Calculated properties

Compound  Symmetry  Case  experiment  Method  Remark  Result
IrRhCoNi  R3m  -  -  PBEsol+DMFT  -  theoretical band gap 0.00 eV
delafossite CuGaO₂ (101̄0)  R3̄m, No. 166  6.0 Å thick film  bulk CuGaO2 (R-3m): band gap 2.55 eV (powder, optical absorption)  HSE06  -  theoretical band gap 0.00 eV
In₂Al₄P₅Sb  P3m1, No. 156  neutral native Al interstitial (Alᵢ), 36-atom cell, chemical potentials of the pure elements  -  r2SCAN  -  defect formation energy 3.27 eV
1T-ZrTe2  P-3m1  Lu substituting for Zr, 1 in 9  -  rev-vdW-DF2  -  density of states within about 0.4 eV of the Fermi level 0.296 states/eV per atom
Ca2Pd2Bi  C2/c  (100) surface, 4.9 Å film  -  PBEsol  -  work function 2.89 eV
Cd2HgTe3  Imm2  (010) surface, 13.8 Å film  -  LDA  doubtful: it includes the strain energy of another functional's geometry  surface energy 0.33 J/m²
CaGa₄ (100)  I4/mmm, No. 139  10.8 Å thick film  -  BEEF-vdW  doubtful: it includes the strain energy of another functional's geometry  surface energy 0.53 J/m²
Zr₃Ti₃GaBiSb  P6̄, No. 174  -  -  TM  -  reflectance at 589 nm 45.53 %; refractive index at 589 nm 2.895; extinction coefficient at 589 nm 2.467; refractive index at 193 nm 1.842; extinction coefficient at 193 nm 2.675
chalcopyrite CdSnAs₂  I4̄2d, No. 122  Ni incorporated on the Sn sublattice (Ni_Sn), substituted fraction x = 1/8  -  r2SCAN  -  substitution energy 1.57 eV
Fe2CoNi3  P-3m1  -  -  HSEsol  -  theoretical band gap 0.00 eV
Hf₂Zr₂NbN₅  C2, No. 5  Na incorporated on the Zr sublattice (Na_Zr) (site 1 of 2), substituted fraction x = 1/6  -  rev-vdW-DF2  doubtful: it includes the strain energy of another functional's geometry  substitution energy 2.00 eV
BaVF₆  R3̄m, No. 166  -  -  PBEsol  -  net moment 0.12 μB per atom
KAcSeTe  R3m  (11-20) surface, 7.0 Å film  -  HSE12  -  theoretical band gap 2.49 eV
Pb6S2SeTe3  C2/m  (010) surface, 6.6 Å film  -  r2SCAN+rVV10  -  surface energy 0.67 J/m²
Cs₄RuO₄ (100)  I4/m, No. 87  4.3 Å thick film  -  HSE06  not the ground state  theoretical band gap 1.37 eV
ordered Cd₀.₅Hg₀.₅S₀.₅Se₀.₅ (112̄0)  P3m1, No. 156  6.4 Å thick film  -  HSE06  -  electron affinity 3.97 eV
ScVF₆  Fm3̄m, No. 225  -  -  LDA+U  -  spin polarisation near the Fermi level 100 %
La6RhTe2  P-62m  Br substituting for Te, 25% Br  -  mBEEF  -  density of states within about 0.4 eV of the Fermi level 1.003 states/eV per atom
PdNi₇Ge₄  Pm, No. 6  Cu incorporated on the Ni sublattice (Cu_Ni) (site 2 of 7), substituted fraction x = 1/14  -  r2SCAN+rVV10  -  density of states within about 0.4 eV of the Fermi level 0.427 states/eV per atom
MgAuP  P3m1  (11-20) surface, 10.3 Å film  -  HSE06  -  theoretical band gap 0.54 eV
W2Mo13  P-1  (010) surface, 12.8 Å film  -  r2SCAN  doubtful: a label or description may not fit the structure that was computed  mean distance to the nearest neighbour 2.620 Å; distance between the film's outermost nuclei 11.23 Å; shortest distance between two atoms 2.516 Å
PdNiCu  I4mm, No. 107  -  -  MACE-MPA-0 (machine-learned potential)  -  volume 12.9 Å³ per atom
Ni₃AuO  Pm3̄m, No. 221  Ga incorporated on the Au sublattice (Ga_Au), substituted fraction x = 1/7  -  r2SCAN+rVV10  -  substitution energy -0.92 eV
MgAl2TiO6  R3  H substituting for O (site 1 of 2), 1 in 24  -  HSE06  -  theoretical widest gap near the Fermi level 3.108 eV; theoretical gap between filled and empty levels 2.134 eV; net spin moment of the cell 1 μB; largest spin moment on one atom 0.725 μB
Ag₃AsS₄  Pmn2₁, No. 31  -  -  mTASK  -  onset of strong absorption (10 per μm) 2.345 eV; reflectance at 589 nm 22.44 %; refractive index at 589 nm 2.768; extinction coefficient at 589 nm 0.277; refractive index at 193 nm 1.968; extinction coefficient at 193 nm 0.920
ZnSiO₃  R3m, No. 160  Ga incorporated on the Zn sublattice (Ga_Zn), substituted fraction x = 1/7  -  MACE-MPA-0 (machine-learned potential)  -  substitution energy -0.35 eV
TaGe₂  P3₂12, No. 153  Mo incorporated on the Ta sublattice (Mo_Ta), substituted fraction x = 1/9  -  PBEsol  -  density of states within about 0.4 eV of the Fermi level 0.327 states/eV per atom
Heusler YCu₂In (110)  Fm3̄m, No. 225  6.9 Å thick film  -  r2SCAN  -  surface energy 1.31 J/m²
LuMn₄Al₈  C2/m, No. 12  Pb incorporated on the Al sublattice (Pb_Al) (14-fold site), substituted fraction x = 1/16  -  r2SCAN  -  substitution energy 1.93 eV
TiWMoAl  F-43m  -  -  PBEsol  without LO-TO splitting  top optical phonon 337 cm⁻¹
irarsite (IrAsS)  P2₁3, No. 198  -  -  MN15  -  theoretical band gap 4.18 eV
Pt₄Ni₃Ga (100)  I4/mmm, No. 139  3.8 Å thick film  -  r2SCAN  -  net moment 0.51 μB per atom